Calculated properties

According to r2SCAN meta-GGA, As(P) (9-fold site) in MgCo6P4 (space group P-6m2, No. 187) (1 in 12) has an a of 6.529 Å, a unit-cell edge length c of 3.352 Å, a mean distance between the dopant and its 9 nearest neighbours of 2.322 Å and a volume change per atom of 1.294 %. At the r2SCAN meta-GGA level, ZrPbO4 (space group C2/c, No. 15) shows an a of 7.365 Å, a b-axis lattice constant of 10.76 Å and a unit-cell edge length c of 5.208 Å. At the r2SCAN meta-GGA level, Au3AgCu2 (space group P4/mmm, No. 123) shows an a of 2.889 Å, a unit-cell edge length c of 11.13 Å, a density of 14.76 g/cm3, an average nearest-neighbour interatomic distance of 2.713 Å and a closest atom–atom distance of 2.676 Å. According to r2SCAN meta-GGA, Si substituting for Cd in chalcopyrite CdGeAs2 (space group I-42d) (1 in 8) has an a of 5.978 Å, a unit-cell edge length c of 11.28 Å, a mean distance between the dopant and its 4 nearest neighbours of 2.426 Å and a volume change per atom of -0.445 %. At the DFT (PBEsol) level, Si(Ni) in beta-NiMn (1 in 16) shows an a of 2.866 Å, a mean distance between the dopant and its 8 nearest neighbours of 2.493 Å and a volume change per atom of -0.321 %. According to DFT (PBEsol), SnNi2Se3 (space group P-3m1) has an a of 7.082 Å, a unit-cell edge length c of 5.057 Å, a density of 7.151 g/cm3, an average nearest-neighbour interatomic distance of 2.402 Å and an average distance from Se to its 3 nearest neighbors of 2.369 Å. At the r2SCAN meta-GGA level, Br(Te) in chalcopyrite silver indium ditelluride (1 in 16) shows an a of 6.522 Å, a unit-cell edge length c of 12.93 Å, a mean distance between the dopant and its 4 nearest neighbours of 2.962 Å and a volume change per atom of 0.778 %. At the r2SCAN meta-GGA level, SnGe11Si2 (space group Cm, No. 8) shows an a of 6.984 Å, a b-axis lattice constant of 4.032 Å and a unit-cell edge length c of 23.19 Å. At the r2SCAN meta-GGA level, Ti(In) in corundum-type diindium trisulfide (1 in 16) shows an a of 6.584 Å, a unit-cell edge length c of 17.67 Å and a volume change per atom of -0.861 %. According to r2SCAN meta-GGA, Ga3Al2BAs6 (space group C2) has an a of 5.521 Å, a b-axis lattice constant of 16.59 Å and a unit-cell edge length c of 5.526 Å. At the r2SCAN+D3(BJ) level, orthorhombic silicon(IV) selenide shows an a of 5.938 Å, a b-axis lattice constant of 9.704 Å and a unit-cell edge length c of 5.840 Å. Experiment gives it a = 5.76, b = 6.03, c = 9.76 Å (diffraction, on the paper's own axes). According to r2SCAN meta-GGA, In5GaP6 (space group Cm, No. 8) has an a of 17.98 Å, a b-axis lattice constant of 4.121 Å and a unit-cell edge length c of 8.251 Å.